First-principles data

Q: What does hybrid DFT (HSE06) give for rhombohedral La8 O28 Tc3 Zr5 [R3̄m]?
A: The computed band gap is 3.01 eV.

Q: What does r²SCAN+rVV10 give for Sr2YPbN [P4/mmm]?
A: The net magnetic moment is 0.00 μB per atom.

Q: What does DFT (r2SCAN) give for tetragonal Ba2 Fe2 Mn2 O11 Sm2 [P4̄2m] (remark: 4f moments left out)?
A: The net magnetic moment is 0.00 μB per atom.

Q: What does DFT (r2SCAN) give for L10 CoPt?
A: The shear modulus is 98 GPa and the Young's modulus is 258 GPa.
As measured, CoPt (phase not stated) has a Young's modulus of 196.13 GPa (tempered after quenching, partly ordered).

Q: What does DFT (r2SCAN) give for trigonal Cu1 In3 Si2 [P3̄m1]?
A: The computed band gap is 0.00 eV.

Task: estimate the r²SCAN+rVV10 result for monoclinic Hf1 Ni1 Te4 [P2/m].
Answer: formation energy -0.42 eV per atom

Task: estimate the r²SCAN+rVV10 result for monoclinic C1 O3 S1 Zn2 [P2].
Answer: computed least direct gap 2.93 eV

Task: estimate the DFT (r2SCAN) result for tetragonal Fe3 Ir1 Pd2 [P4/mmm].
Answer: volume 13.6 Å³ per atom

Q: What does r²SCAN+rVV10 give for orthorhombic As1 F1 Ti2 [Cmcm]?
A: The density is 5.23 g/cm³, the energy above competing phases is 522 meV/atom, the cohesive energy is 4.83 eV/atom and the states at Fermi level is 0.23 per eV per atom.

Task: estimate the r²SCAN+rVV10 result for MoO2Cl [Cm].
Answer: formation energy -1.69 eV per atom

Q: What does r²SCAN+rVV10 give for a (1 0 0) slab of monoclinic C₅H₄ [P2₁/m]?
A: The surface energy is 0.16 J/m².

Q: What does DFT (r2SCAN) give for monoclinic cerium(III) vanadate (CeVO₄) [P2₁/c]?
A: The volume is 11.9 Å³ per atom.
In experiments on CeVO4 (P21/c), the volume is 13.61 Å³/atom (diffraction).

Q: What does LAK give for SrCaSi [P-62m]?
A: The volume is 30.4 Å³ per atom.
Experimentally, SrCaSi (Pnma) has a volume of 30.63 Å³/atom (diffraction).

Task: estimate the r²SCAN+rVV10 result for ScSn2Bi3 [P3m1].
Answer: density 7.74 g/cm³, energy above competing phases 39 meV/atom, cohesive energy 3.38 eV/atom and states at Fermi level 0.13 per eV per atom

Task: estimate the DFT (r2SCAN) result for monoclinic Ag1 F12 Ga2 Mg2 N1 O1 [Cm].
Answer: computed band gap 1.53 eV

Q: What does DFT (r2SCAN) give for a (2 1 1) slab of cubic As1 Ga1 Ge14 [F4̄3m]?
A: The surface energy is 1.00 J/m².

Task: estimate the hybrid DFT (HSE06) result for orthorhombic Ag1 F1 K1 N1 O3 [P2₁2₁2₁].
Answer: computed band gap 4.16 eV

Q: What does r²SCAN+DMFT at 600 K give for cubic Ac1 O3 Ru1 [Pm3̄m] (double counting: following, kelvin: 600)?
A: The magnetic ions' share of the states at the poorer edge of the gap by DMFT, taken as 0 if there is no gap or a wide band sets it is 0.00 %.

Q: What does DFT (r2SCAN) give for monoclinic As10 Ba3 Co2 Fe8 K2 [C2/m]?
A: The density is 5.66 g/cm³, the energy above competing phases is 14 meV/atom, the cohesive energy is 3.89 eV/atom and the states at Fermi level is 0.12 per eV per atom.

Task: estimate the r²SCAN+rVV10 result for monoclinic magnesium scandium sulfide (MgSc₂S₄) [C2/m] (no spin).
Answer: computed band gap 1.83 eV
Measurements on MgSc2S4 (Fd-3m) find a band gap of 3.0 eV (powder, 300 K, optical).

Task: estimate the DD-RSH-CAM result for AlPO4 [P2221].
Answer: computed excess of the least direct gap over the band gap by DD-RSH-CAM 0.00 eV

Q: What does r²SCAN+rVV10 give for rhombohedral Cu2 Hg2 O5 Sn1 [R3̄m]?
A: The formation energy is -0.76 eV per atom.

Task: estimate the DFT (r2SCAN) result for monoclinic Cr1 Cs1 Fe1 Li1 O9 V2 [P2₁/m].
Answer: largest atomic moment 3.83 μB, magnetisation 0.00 T and lead of parallel spins over the best other order -27 meV per magnetic atom

Task: estimate the r²SCAN+U+rVV10 result for monoclinic Co1 O7 Se1 W1 [P2₁/c].
Answer: volume 12.5 Å³ per atom

Q: What does DFT (r2SCAN) give for rhombohedral H6 Ru1 Tl3 [R3̄m] (remark: the magnetic order is undecided)?
A: The net magnetic moment is 0.10 μB per atom.

Q: What does hybrid DFT (HSE06) give for rhombohedral ordered SnSe₀.₂₅S₀.₇₅ [R3]?
A: The computed band gap is 1.29 eV.
As measured, SnSe0.25S0.75 (alloy, orthorhombic, Pnma) has a smallest direct gap of 1.2 eV (film, UV-Vis transmission).

Task: estimate the r²SCAN+rVV10 result for a (1 0 0) slab of tetragonal Al2 Mg1 Se4 [I4̄].
Answer: surface energy 0.73 J/m²

Q: What does DFT (r2SCAN) give for Sc2B3 [I4/mmm]?
A: The volume is 13.6 Å³ per atom.

Task: estimate the r²SCAN+U result for monoclinic Co1 Cu1 Mg1 O3 [Cm] (remark: the magnetic order is undecided).
Answer: largest atomic moment 2.57 μB, magnetisation 0.40 T and lead of parallel spins over the best other order -73 meV per magnetic atom

Task: estimate the DFT (r2SCAN) result for orthorhombic K1 Na1 Np1 O3 [Pmma].
Answer: formation energy -2.40 eV per atom

Task: estimate the DFT (r2SCAN) result for ReCoCu2AuGe [P21/m].
Answer: formation energy 0.10 eV per atom

Task: estimate the r²SCAN+U result for monoclinic Cr5 La5 O14 [C2/c].
Answer: formation energy -3.10 eV per atom